DFT results

formula & symmetry & case & functional & remark & result & experimental value \\
\hline
Li₂TaSbO₆ & R3 & at 12 GPa & GGA-PBE & - & lattice constant a 5.040 Å; lattice constant c 13.56 Å; density 6.891 g/cm³; mean distance to the nearest neighbour 1.928 Å; shortest distance from Sb to its first shell of neighbours 1.952 Å; longest distance from Sb to its first shell of neighbours 2.003 Å & - \\
Ga₃Al₃As₅Sb & P3m1 & - & GGA-PBE & - & calculated band gap 0.00 eV & - \\
B1 strontium monotelluride & - & - & HSE06@PBE & - & calculated band gap 2.54 eV & smallest direct gap 3.6 eV (optical spectroscopy) \\
Ag3Pd3Sn2 & Pm & - & r²SCAN & doubtful: it includes the strain energy of another functional's geometry & formation energy -0.24 eV/atom & - \\
lanthanum yttrium aluminum oxide LaYAl₂O₆ & R32 & -2.4% uniaxial strain along [0001] & MACE-MPA-0+D3(BJ) (machine-learned potential) & - & volume 10.4 Å³/atom & - \\
L12 PtNi₃ & Pm3̄m & - & MEAM (force field) & without LO-TO splitting & highest zone-center phonon 277 cm-1 & - \\
HfSiO₄ (hafnium(IV) silicate) & F4̄3m & +1% biaxial strain in the (111) plane & GGA-PBE & - & lowest optical phonon at the zone centre (negative if imaginary) 70.42 cm⁻¹; mean electronic relative permittivity 2.236 & unstrained HfSiO4 (phase not stated): electronic permittivity 3.8 \\
ordered MgS₀.₂₅Te₀.₇₅ & P4̄m2 & -0.75% biaxial strain in the (001) plane & GGA-PBE & - & lowest optical phonon at the zone centre (negative if imaginary) 44.95 cm⁻¹ & - \\
Al4S3Se3 & P2/m & - & PBE+D3(BJ) & - & lattice constant a 6.158 Å; lattice constant b 3.557 Å; lattice constant c 9.011 Å; density 3.710 g/cm³; mean distance to the nearest neighbour 2.399 Å; β of the conventional cell 90.67 ° & - \\
B2 SrCd & - & - & GGA-PBE & - & volume 33.3 Å³/atom & volume 32.07 Å³/atom (diffraction) \\
PbBi2Nb2O9 & I4/mmm & at 16 GPa & PBE+D3(BJ) & - & change in volume -10.38 % & - \\
calcium lanthanum germanide Ca₃LaGe₈ & P4̄m2 & +1% biaxial strain in the (100) plane, other dimensions held & r²SCAN & - & density of states within about 0.4 eV of the Fermi level 0.296 states/eV per atom; energy relative to the unstrained cell 1.593 meV/atom; mean in-plane stress, positive in tension 1.277 GPa & - \\
barium cadmium antimonide BaCd₂Sb₂ & P3̄m1 & - & CHGNet 0.3.0 (machine-learned potential) & - & bulk modulus 15 GPa & - \\
Sb₂Se₂Te & R3̄m & -1.5% uniaxial strain along [1-100] & r2SCAN+D3(BJ) & - & calculated band gap 0.27 eV & - \\
ε-cobalt monosilicide & - & - & PET-MAD-S 1.6 (machine-learned potential) & - & volume 10.5 Å³/atom & - \\
Ru₃CoAl₆ intermetallic & P3m1 & - & r²SCAN & doubtful: it includes the strain energy of another functional's geometry & formation energy -0.46 eV/atom & - \\
SiPCl & Ima2 & - & PBE+D3(BJ) & - & hole mass (harmonic mean over directions) 1.062 m_e & - \\
ordered InP₀.₇₅As₀.₂₅ & I4̄2m & - & GGA-PBEsol & - & calculated smallest direct gap 0.320 eV & - \\
ordered Zr₀.₅Ti₀.₅N & P4/mmm & - & SevenNet-0 (machine-learned potential) & - & formation energy -1.69 eV/atom & - \\
CeB₃C₃ & R3m & +3% biaxial strain in the (0001) plane, other dimensions held & GGA-PBEsol & - & magnetic moment 0.06 μB/atom & - \\
ordered Mg₀.₅Zn₀.₅O & Pm & +0.5% biaxial strain in the (001) plane & GGA-PBE & - & energy relative to the unstrained cell 0.450 meV/atom; mean in-plane stress, positive in tension 1.677 GPa & - \\
calcium gadolinium cobalt oxide Ca₃GdCoO₆ & R3̄c & - & PBE+U & - & largest spin moment on one atom 6.840 μB & - \\
YPt₂ intermetallic & Fd3̄m & - & CHGNet 0.3.0 (machine-learned potential) & without LO-TO splitting & highest zone-center phonon 187 cm-1 & - \\
Pt₆AgZn intermetallic & P4/mmm & -1% uniaxial strain along [100] & PET-OMAD-S (machine-learned potential) & - & energy relative to the unstrained cell 0.517 meV/atom; uniaxial stress, positive in tension -1.103 GPa & - \\
CdO & Fm-3m & - & PBE+D3 & doubtful & density of states within about 0.4 eV of the Fermi level 0.050 states/eV per atom & - \\
Y₄CdAs₄S & R3m & - & PET-OMat-S (machine-learned potential) & without LO-TO splitting & highest zone-center phonon 307 cm-1 & - \\
LaBiFe2O6 & R3 & - & SevenNet-0 (machine-learned potential) & without LO-TO splitting & highest zone-center phonon 600 cm-1 & - \\
Mn₃Sn intermetallic & P6₃/mmc & no spin & GGA-PBE & - & volume 13.7 Å³/atom & - \\
strontium copper nitride SrCu₂N₂ & P2/m & +0.75% biaxial strain in the (010) plane & GGA-PBEsol & - & longest distance from N to its first shell of neighbours 2.019 Å; strain normal to the (010) plane -0.401 % & - \\
CuPt-ordered In₀.₅Al₀.₅P & - & - & SCAN & doubtful: it includes the strain energy of another functional's geometry & formation energy -0.53 eV/atom & - \\
rutile titanium(IV) oxide & - & +3% biaxial strain in the (100) plane & r²SCAN & - & volume 10.6 Å³/atom & unstrained TiO2 (P42/mnm): volume 10.38 Å³/atom (diffraction) \\
hafnium zirconium niobium nitride Hf₂Zr₂NbN₅ & R3m & - & GGA-PBE & - & volume 11.7 Å³/atom & - \\